DFT results

ordered Cd₀.₅Zn₀.₅CO₃ (space group R3̄, #148) | r2SCAN meta-GGA | shear modulus 45.9 GPa | tensile modulus 122 GPa
NbNi₄Ga₃ intermetallic (space group Im3̄m, #229) | r2SCAN meta-GGA | shear modulus 52 GPa | tensile modulus 143 GPa
PdAsS (space group P2₁3, #198) | r2SCAN meta-GGA | shear modulus 41 GPa | tensile modulus 110 GPa
TaRu3C (space group Pm-3m) | GGA-PBEsol | shear modulus 165 GPa | tensile modulus 422 GPa
α-PbO2-type SnO2 (space group Pbcn) | r2SCAN meta-GGA | shear modulus 91 GPa | tensile modulus 238 GPa [experiment: SnO2 (P42/mnm): shear modulus = 98 GPa (polycrystal, ultrasonic), Young's modulus = 230 GPa (typical, dense ceramic)]
ErPt2B2C (space group I4/mmm) | r2SCAN meta-GGA | shear modulus 87 GPa | tensile modulus 232 GPa
Fe4ZnB4 (space group Pmmn) | r2SCAN meta-GGA | shear modulus 140.5 GPa | tensile modulus 345 GPa
cesium scandium oxide (CsScO₂) (space group P6₃/mmc, #194) | r2SCAN meta-GGA | shear modulus 54 GPa | tensile modulus 139 GPa
lutetium cobalt carbide (LuCoC₂) (space group Amm2, #38) | r2SCAN meta-GGA | shear modulus 108 GPa | tensile modulus 272 GPa
NdSbO4 (space group P21/c) | r2SCAN meta-GGA | shear modulus 38 GPa | tensile modulus 105 GPa
IrSi₂As₃ (space group P2₁/m, #11) | r2SCAN meta-GGA | shear modulus 66 GPa | tensile modulus 166 GPa
YNi4B4 (space group P42/n) | r2SCAN meta-GGA | shear modulus 79 GPa | tensile modulus 210 GPa
Li2BaBr4 (space group I-42m) | r2SCAN+rVV10 | shear modulus 11.5 GPa | tensile modulus 29.5 GPa
sodium strontium gold oxide (NaSr₂AuO₄) (space group P4/mmm, #123) | r2SCAN meta-GGA | shear modulus 51 GPa | tensile modulus 130 GPa
TbTa₂SbO₈ (space group C2, #5) | r2SCAN meta-GGA | shear modulus 68.7 GPa | tensile modulus 178 GPa
CsUNbO6 (space group P21/c) | r2SCAN meta-GGA | shear modulus 17 GPa | tensile modulus 44 GPa
lutetium yttrium scandium oxide (LuYSc₂O₆) (space group Pmc2₁, #26) | r2SCAN meta-GGA | shear modulus 88 GPa | tensile modulus 228 GPa
calcium magnesium fluoride (CaMg₂F₆) (space group P3̄1m, #162) | r2SCAN meta-GGA | shear modulus 40 GPa | tensile modulus 103 GPa
erbium niobium carbide (ErNb₄C₅) (space group P1̄, #2) | r2SCAN meta-GGA | shear modulus 195 GPa | tensile modulus 472 GPa
GeF2 (space group Pnma) | r2SCAN meta-GGA | shear modulus 10 GPa | tensile modulus 25 GPa
KICl2 (space group Pbca) | r2SCAN+rVV10 | shear modulus 5.4 GPa | tensile modulus 14.3 GPa
palladium silver hydride (PdAgH₂) (space group R3̄m, #166), nonmagnetic calculation | r2SCAN meta-GGA | shear modulus 17.7 GPa | tensile modulus 50.7 GPa
zinc gold oxide (ZnAu₂O₄) (space group Fddd, #70) | r2SCAN meta-GGA | shear modulus 27 GPa | tensile modulus 74 GPa
PrPd₂Ag₇ intermetallic (space group P4/mmm, #123) | r2SCAN meta-GGA | shear modulus 30 GPa | tensile modulus 83 GPa
Li2SiF6 (space group P321) | r2SCAN meta-GGA | shear modulus 31 GPa | tensile modulus 78 GPa
sodium terbium molybdenum oxide (NaTbMo₂O₈) (space group I4̄, #82) | r2SCAN meta-GGA | shear modulus 40.6 GPa | tensile modulus 105 GPa
Ca2LaSbO6 (space group Pc) | r2SCAN meta-GGA | shear modulus 66 GPa | tensile modulus 170 GPa
potassium sodium tantalum oxide (KNa₂TaO₄) (space group P2/c, #13) | r2SCAN meta-GGA | shear modulus 36.4 GPa | tensile modulus 89.2 GPa